{"formula": "Ti₃FeBa₂Na₂Si₄O₁₈", "sg": "P1", "xc": "r²SCAN+U", "mean atomic volume [Å3/atom]": 13}
{"formula": "ZnBiSb", "sg": "I4/mmm", "case": "no spin", "xc": "r²SCAN+rVV10", "mean atomic volume [Å3/atom]": 29}
{"formula": "MgZrRu2H6", "sg": "Fm-3m", "xc": "r2SCAN", "mean atomic volume [Å3/atom]": 9}
{"formula": "Sn₇Ti₈BeF₄₈", "sg": "Fm3̄m", "xc": "PBE0", "mean atomic volume [Å3/atom]": 18}
{"formula": "La2NiMnO6", "sg": "P21/c", "xc": "r²SCAN+U", "mean atomic volume [Å3/atom]": 12}
{"formula": "WBa₁₂Na₁₅As₁₆", "sg": "P1", "xc": "r²SCAN+rVV10", "mean atomic volume [Å3/atom]": 28}
{"formula": "VTiN", "sg": "P4/nmm", "xc": "r2SCAN", "mean atomic volume [Å3/atom]": 11}
{"formula": "Sn₂IrPr", "sg": "Immm", "xc": "r2SCAN", "mean atomic volume [Å3/atom]": 24}
{"formula": "GaNbSi", "sg": "Fdd2", "xc": "r2SCAN", "mean atomic volume [Å3/atom]": 16}
{"formula": "BeHg₂Te₃", "sg": "Cmc2₁", "xc": "r²SCAN+rVV10", "mean atomic volume [Å3/atom]": 30}
{"formula": "ZrHf₇O₁₆", "sg": "P1̄", "xc": "r²SCAN+rVV10", "mean atomic volume [Å3/atom]": 11}
{"formula": "Tl4V2O7", "sg": "P-3m1", "xc": "r2SCAN", "mean atomic volume [Å3/atom]": 18, "measured": "volume = 18.17 Å³/atom (293 K, diffraction)"}
{"formula": "Sr₄GeN₄", "sg": "C2/c", "xc": "r2SCAN", "mean atomic volume [Å3/atom]": 18}
{"formula": "TbNi9In2", "sg": "P4/mbm", "xc": "r2SCAN", "mean atomic volume [Å3/atom]": 13}
{"formula": "lambda-PrBO₃", "xc": "r2SCAN", "mean atomic volume [Å3/atom]": 12}
{"formula": "ScAlB₂O₆", "sg": "R3̄", "xc": "HSE06", "mean atomic volume [Å3/atom]": 9}
{"formula": "Zn₈Hg₇MgS₁₆", "sg": "P1", "xc": "r²SCANh", "mean atomic volume [Å3/atom]": 22}
{"formula": "LiTaO3", "sg": "Pnma", "xc": "r2SCAN", "mean atomic volume [Å3/atom]": 10, "measured": "LiTaO3 (R3c): volume = 10.56 Å³/atom (diffraction)"}
{"formula": "CoMo", "sg": "R3̄m", "xc": "r2SCAN", "mean atomic volume [Å3/atom]": 13}
{"formula": "K₃Ta₃O₁₂B₂", "sg": "P6̄2m", "xc": "HSE06", "mean atomic volume [Å3/atom]": 13, "measured": "volume = 13.02 Å³/atom (diffraction)"}
{"formula": "TiScP", "sg": "P4/nmm", "xc": "r²SCAN+rVV10", "mean atomic volume [Å3/atom]": 17}
{"formula": "Ti16CoSi31", "sg": "C2", "xc": "r2SCAN", "mean atomic volume [Å3/atom]": 14}
{"formula": "Ba3Sr4O7", "sg": "R-3m", "xc": "r2SCAN", "mean atomic volume [Å3/atom]": 19}
{"formula": "ZrNa₂Cl₆", "sg": "R3̄", "xc": "HSE06+D3", "mean atomic volume [Å3/atom]": 25}
{"formula": "CoGa4", "sg": "R-3m", "xc": "r²SCAN+rVV10", "mean atomic volume [Å3/atom]": 16}
{"formula": "Rh₅Ni₅Th₂", "sg": "Pmmm", "xc": "r2SCAN", "mean atomic volume [Å3/atom]": 15}
{"formula": "Ti₂HfN₃", "sg": "Immm", "xc": "r2SCAN", "mean atomic volume [Å3/atom]": 10}
{"formula": "Ag₂Sr₃", "sg": "P4/mbm", "xc": "SCAN", "mean atomic volume [Å3/atom]": 34, "measured": "Ag2Sr3 (R-3): volume = 35.54 Å³/atom (diffraction)"}
{"formula": "BaBrCl", "sg": "P4/nmm", "xc": "r²SCAN+rVV10", "mean atomic volume [Å3/atom]": 32}
{"formula": "kagome SnCo", "xc": "r2SCAN", "mean atomic volume [Å3/atom]": 17}
{"formula": "Sn₂SrO₃", "sg": "Pcca", "xc": "r2SCAN", "mean atomic volume [Å3/atom]": 24}
{"formula": "AlZn₂CuSe₄", "sg": "I4̄2m", "xc": "r²SCAN+rVV10", "mean atomic volume [Å3/atom]": 22}